DFT results

1. A15 SnTa$_3$: r2SCAN+rVV10 volume 18 Å³ per atom [observed: volume 18.36 Å³/atom (diffraction)]
2. mercury gallium selenide (C2): PET-OMat-S (machine-learned potential) volume 27 Å³ per atom
3. tetragonal BiOI (P4/nmm): PBE+D3(BJ) volume 24 Å³ per atom [observed: volume 24.16 Å³/atom (diffraction)]
4. AlIn$_3$PSb$_3$ (Amm2): r²SCAN volume 31 Å³ per atom
5. NiCoTa$_4$ (I422): PET-OMat-S (machine-learned potential) volume 16 Å³ per atom
6. ordered Si$_{0.5}$Sn$_{0.25}$Ge$_{0.25}$ (P$\bar{4}$m2): PET-OMat-S (machine-learned potential) volume 25 Å³ per atom
7. ordered Mg$_{0.5}$Zn$_{0.5}$O (P3m1): MACE-MPA-0 (machine-learned potential) volume 12 Å³ per atom
8. CuSrP (P6$_3$/mmc): GGA-PBE volume 21 Å³ per atom
9. Ag$_2$Co$_2$Si$_3$Ge (Pm): GGA-PBEsol volume 14 Å³ per atom
10. BiSbS$_3$ (Cm): PBE+D3(BJ) volume 25 Å³ per atom
11. ilmenite-type zinc metatitanate (R$\bar{3}$): GGA-PBEsol volume 10 Å³ per atom
12. LuCo3B2 (P6/mmm): r²SCAN volume 10 Å³ per atom [observed: volume 10.77 Å³/atom (diffraction)]
13. ilmenite-type potassium metaantimonate: GGA-PBEsol volume 15 Å³ per atom [observed: volume 15.11 Å³/atom (diffraction)]
14. Pb$_2$Si$_4$C$_5$Ge (Cm): r²SCAN (remark: doubtful: a reported test of magnetic order or of stability may not show what is said of it) volume 18 Å³ per atom
15. Zr$_2$LaNaO$_6$ (Imm2): r²SCAN volume 14 Å³ per atom
16. magnesium oxide (F$\bar{4}$3m): PET-MAD-S 1.6 (machine-learned potential) volume 12 Å³ per atom [observed: MgO (Fm-3m): volume 9.34 Å³/atom (296 K, diffraction)]